First-principles data

When the (010) facet of YSc2N3 in Immm, orthorhombic (9.4 Å thick) is calculated with HSE06 hybrid DFT, the conduction band minimum below the vacuum level is 2.70 eV. We ran RPBE on a sheet of alpha-GeSe in Pnma (3 layers) and found that its conduction band minimum below the vacuum level is 3.42 eV. Experiment gives GeSe (Pnma) an electron affinity of 4.27 eV (ionisation energy less the band gap). We ran SCAN on the (010) facet of Sc3AlN4 in P21/m, monoclinic (6.2 Å thick) and found that its conduction band minimum below the vacuum level is 2.27 eV. We ran PBE0@PBE on a two-dimensional structure of 1T-HfSe2 in P-3m1, trigonal (3L) and found that its conduction band minimum below the vacuum level is 4.42 eV. We ran HSE06+D3(BJ) on a two-dimensional structure of MgZnCl4 and found that its conduction band minimum below the vacuum level is 2.88 eV. When the (11-20) surface of Cd3ZnS2Se2 in R3m (10.3 Å film) is calculated with DFT (PBEsol), the conduction band minimum below the vacuum level is 4.32 eV. When Al substituting for B (AlB) in a sheet of BP (1 of 16 replaced) is calculated with optB86b-vdW, the conduction band minimum below the vacuum level is 4.21 eV. When the (010) facet of SnGeTe2 in Cm, monoclinic (4.3 Å thick) is calculated with DFT (PBEsol), the conduction band minimum below the vacuum level is 3.96 eV. We ran DFT (PBE) on the (010) surface of Cd3Zn2S2Se3 in Cm (8.3 Å film) and found that its conduction band minimum below the vacuum level is 4.21 eV. When the (110) facet of tetragonal AgGaS2 (6.0 Å thick) is calculated with rev-vdW-DF2, the conduction band minimum below the vacuum level is 4.22 eV. When the (100) facet of Pb3STe2 in I4/mmm, tetragonal (8.9 Å thick) is calculated with DFT-LDA, the conduction band minimum below the vacuum level is 4.09 eV. We ran PBE+D3(BJ) on a two-dimensional structure of Bi2Sb2As3Br3 in Cm, monoclinic (layer count 1) (remark: doubtful) and found that its conduction band minimum below the vacuum level is 5.19 eV. When the (010) surface of InGa3N4 in Cm (4.9 Å film) is calculated with optB86b-vdW, the conduction band minimum below the vacuum level is 4.78 eV. When the (11-20) surface of InGaN2 in P3m1 (10.1 Å film) is calculated with HSE06@PBE, the conduction band minimum below the vacuum level is 4.44 eV. We ran DFT (PBEsol) on the (010) surface of In2AlP2Sb in Imm2 (8.5 Å film) and found that its conduction band minimum below the vacuum level is 4.12 eV. When the (010) facet of M'-YTaO4 (11.1 Å thick) is calculated with DFT (PBE), the conduction band minimum below the vacuum level is 3.44 eV. When the (0001) facet of β-Si3N4 in P63/m, hexagonal (7.3 Å thick) is calculated with r2SCAN meta-GGA, the conduction band minimum below the vacuum level is 3.71 eV. Measurements on Si3N4 (amorphous) find an electron affinity of 2.1 eV. When the (001) facet of ZrTiO4 in P2/c, monoclinic (10.2 Å thick) is calculated with DFT (PBEsol), the conduction band minimum below the vacuum level is 3.82 eV. We ran PBE+D3(BJ) on a two-dimensional structure of P-AuBr (2L) and found that its conduction band minimum below the vacuum level is 3.68 eV. When a sheet of Al2SeS is calculated with DFT (PBE), the conduction band minimum below the vacuum level is 3.93 eV. When a two-dimensional structure of ZrTiS2Se2 in Pm, monoclinic (2L) is calculated with optB88-vdW (remark: doubtful), the conduction band minimum below the vacuum level is 5.53 eV. When the (110) surface of ZnO in F-43m (9.7 Å film) is calculated with DFT-LDA, the conduction band minimum below the vacuum level is 5.16 eV. Experiment gives ZnO (P63mc) an electron affinity of 4.5 eV. We ran HSE06 hybrid DFT on the (110) facet of B3 TiC (14.9 Å thick) and found that its conduction band minimum below the vacuum level is 3.10 eV. We ran WC on the (11-20) facet of Sn2GeSeTe2 in P3m1, trigonal (6.5 Å thick) and found that its conduction band minimum below the vacuum level is 4.05 eV. We ran r2SCAN meta-GGA on the (010) facet of In2AlSb2As in Imm2, orthorhombic (13.3 Å thick) and found that its conduction band minimum below the vacuum level is 3.93 eV. When the (110) surface of beta-cristobalite SiO2 in I-42d (8.9 Å film) is calculated with PBE+D4, the conduction band minimum below the vacuum level is 4.01 eV. Measurements on SiO2 (amorphous) find an electron affinity of 0.9 eV (300 K, approximate). When a sheet of Bi2Sb2Se3Te3 is calculated with PW91, the conduction band minimum below the vacuum level is 4.78 eV. When a two-dimensional structure of InGaSe2 in R3m, rhombohedral (3L) is calculated with DFT (PBE) (remark: doubtful), the conduction band minimum below the vacuum level is 4.90 eV. When the (11-20) surface of CdZn4Se5 in R3m (4.1 Å film) is calculated with r2SCAN meta-GGA, the conduction band minimum below the vacuum level is 3.46 eV. When a film, in (010) orientation, of SrCaH4 (roughly 14 angstroms thick, using the ordered phase's crystallographic axes, outermost hydrogen atoms replaced by chlorine) is calculated with DFT (PBEsol), the conduction band minimum below the vacuum level is 2.47 eV. We ran DFT (PBEsol) on the (0001) facet of phenacite-type Ge3N4 (6.2 Å thick) and found that its conduction band minimum below the vacuum level is 5.03 eV. When the (11-20) facet of AlBNP in P3m1, trigonal (11.1 Å thick) is calculated with DFT (PBEsol), the conduction band minimum below the vacuum level is 3.50 eV.